Computed values

* CuPS3 (space group P42/mnm): HSE calculated bandgap energy 2.19 eV; vs experimental value: band gap = 2.2 eV (298 K, UV-vis diffuse reflectance)
* Rb2Ge2S5 (space group C2/c): HSE calculated bandgap energy 3.58 eV